First-principles data

r2SCAN meta-GGA predicts that zircon TbVO4 has an incompressibility of 143 GPa. When TbVO4 (I41/amd) is measured, the bulk modulus is 122 GPa (zircon, powder, 300 K, high-pressure synchrotron XRD).
rVV10 predicts that ureyite (NaCrSi2O6) has an incompressibility of 121 GPa. Measurements on it find a bulk modulus of 134 GPa (with a fitted pressure derivative of 2.0, by high-pressure x-ray diffraction, on a single crystal).
MS2 predicts that MgO has an incompressibility of 167 GPa. In the lab, it shows a bulk modulus of 160.3 GPa (periclase).
OFR2 gives chalcopyrite ZnGeAs2 [I-42d] an incompressibility of 68 GPa.
PBE0 gives zircon-type HoVO4 an incompressibility of 144 GPa. In experiments on HoVO4 (I41/amd), the bulk modulus is 143 GPa (powder, high-pressure X-ray diffraction in argon).
PBE0 gives strontiofluorite (SrF2) an incompressibility of 70 GPa. Experiment gives SrF2 (Fm-3m) a bulk modulus of 69 GPa.
r²SCAN+D3 gives Ni3Si [Pm-3m] an incompressibility of 251 GPa.
RPBE predicts that antifluorite Be2B [Fm-3m] has an incompressibility of 142 GPa. Experimentally, it has a bulk modulus of 124 GPa (298 K, adiabatic).
PBE+D3 predicts that PrAlO3 [R-3c] has an incompressibility of 192 GPa.
BLYP predicts that V2AlC MAX phase [P63/mmc] has an incompressibility of 154 GPa. As measured, it has a bulk modulus of 152 GPa (sound velocities).
r²SCANh predicts that alpha-NiS has an incompressibility of 111 GPa. In experiments on it, the bulk modulus is 156 GPa (NiAs type, isothermal, powder XRD).
r²SCAN+D4 predicts that antifluorite Mg2Pb has an incompressibility of 43 GPa. When it is measured, the bulk modulus is 38.6 GPa (Voigt average from measured stiffnesses).
LAK predicts that zinc-blende BeTe has an incompressibility of 57 GPa. As measured, BeTe (F-43m) has a bulk modulus of 66.8 GPa (zinc blende (B3), powder, 300 K).
PET-OMat, Reuss's bound at 300 K, on a structure that the potential relaxed and DFT didn't gives cubic perovskite KZnF3 an incompressibility of 65 GPa. In experiments on it, the bulk modulus is 79.97 GPa (cubic perovskite, 295 K, adiabatic, from single-crystal elastic constants, ultrasonic pulse).
r²SCAN, Reuss's bound, as under hydrostatic pressure predicts that calcite (CaCO3) has an incompressibility of 79 GPa. In the lab, CaCO3 (R-3c) shows a bulk modulus of 73.2 GPa (calcite).
vdW-DF-cx predicts that beta-PbF2 has an incompressibility of 73 GPa. In the lab, it shows a bulk modulus of 63 GPa (cubic, 296 K, adiabatic).
r²SCAN+D3 predicts that Cr2O3 [R-3c] has an incompressibility of 238 GPa. In the lab, Cr2O3 (R-3c) shows a bulk modulus of 238 GPa (corundum type, Birch-Murnaghan fit, K' fixed at 4).
r2SCAN meta-GGA gives EuB6 [Pm-3m] an incompressibility of 158 GPa. When it is measured, the bulk modulus is 157 GPa (single crystal, 298 K, X-ray compression).
PBE+U gives cubic elpasolite Cs2KMnF6 an incompressibility of 31 GPa.
AM05 predicts that AlB2-type TiB2 [P6/mmm] has an incompressibility of 268 GPa. In experiments on it, the bulk modulus is 260 GPa (powder, high-pressure X-ray diffraction).
rVV10 predicts that diaspore (AlO(OH)) [Pnma] has an incompressibility of 147 GPa. In the lab, AlO(OH) (Pnma) shows a bulk modulus of 145.3 GPa (ultrasonics by Haussühl).
DFT-LDA predicts that hcp Re [P63/mmc] has an incompressibility of 408 GPa. In the lab, it shows a bulk modulus of 372 GPa (298 K, isothermal).
DFT (PBEsol) gives LaB6 [Pm-3m] an incompressibility of 181 GPa. In experiments on it, the bulk modulus is 164 GPa (CaB6 type).
vdW-DF2 gives Li2GeO3 [Cmc21] an incompressibility of 69 GPa.
r²SCAN+rVV10, Reuss's bound at 300 K predicts that B1 KBr has an incompressibility of 15 GPa. When KBr (Fm-3m) is measured, the bulk modulus is 15.02 GPa (cubic).
r²SCAN0 gives EuO [Fm-3m] an incompressibility of 100 GPa. In the lab, it shows a bulk modulus of 110 GPa.
r²SCAN+D4 predicts that spinel-type K2Zn(CN)4 has an incompressibility of 20 GPa.
BEEF-vdW gives hexagonal HoMnO3 [P63cm] an incompressibility of 148 GPa.
B3LYP gives α-quartz-type GaAsO4 [P3121] an incompressibility of 34 GPa.
HSE06 hybrid DFT gives zircon-type ErVO4 an incompressibility of 145 GPa. Experimentally, it has a bulk modulus of 134 GPa (single crystal, single-crystal XRD in helium).
r²SCANh gives ferroelectric LiNbO3 [R3c] an incompressibility of 120 GPa. As measured, it has a bulk modulus of 112 GPa.
revTPSS predicts that cubic perovskite KMgF3 has an incompressibility of 69 GPa. Experiment gives it a bulk modulus of 71.2 GPa (cubic perovskite, high-pressure synchrotron powder x-ray diffraction).